Calculated properties

Zn4S2SeTe [P3m1], -1% uniaxial strain along [0001]
functional: rev-vdW-DF2
remark: doubtful: the gap is so narrow that the bands may be inverted
hole mass (harmonic mean over directions): 0.245 m_e

Bi₂Zn [#164]
functional: PBEsol
mean Fermi velocity: 7.902 10⁵ m/s

InScY₆N₈ [#10]
functional: PET-OMat-S (machine-learned potential)
formation energy: -1.54 eV/atom

Nb₃Ba₄LiO₁₂ [#229]
functional: PBEsol
volume: 13.6 Å³/atom
measured: Nb3Ba4LiO12 (P63mc): volume = 13.91 Å³/atom (diffraction)

BiNiO3 [Imma]
functional: PBEsol
magnetic moment: 0.08 μB/atom

Hg₄S₃Se [#115]
functional: Stillinger-Weber (force field)
elastic constant C44: 27.42 GPa
Poisson's ratio (Hill average): 0.341
longitudinal speed of sound in a polycrystal: 3.458 km/s
transverse speed of sound in a polycrystal: 1.698 km/s
elastic Debye temperature: 192.0 K

SrPbMo2O8 [I-4], -1.6% uniaxial strain along [001]
functional: MACE-MPA-0 (machine-learned potential)
volume: 15.5 Å³/atom

Ga₅AuCo₄ [#123]
functional: MS-PBEl
density of states within about 0.2 eV of the Fermi level: 0.424 states/eV per atom
spin polarisation near the Fermi level: 26.87 %
largest spin moment on one atom: 0.664 μB

CsCl-type CoSi, under uniaxial strain of -1% in the [111] direction
functional: PBEsol+SOC
magnetic moment: 0.24 μB/atom

Mo3GaC2 [P63/mmc]
functional: PBEsol
elastic constant C33: 359.2 GPa
elastic constant C44: 128.3 GPa
Poisson's ratio (Hill average): 0.292
longitudinal speed of sound in a polycrystal: 6.716 km/s
transverse speed of sound in a polycrystal: 3.640 km/s
elastic Debye temperature: 526.0 K

NpSi₂ [#15]
functional: LDA
density of states within about 0.4 eV of the Fermi level: 1.922 states/eV per atom
largest spin moment on one atom: 3.247 μB

Cu3VSe2Te2 [Cmm2], Cmm2 order
functional: MACE-MPA-0 (machine-learned potential)
volume: 24.5 Å³/atom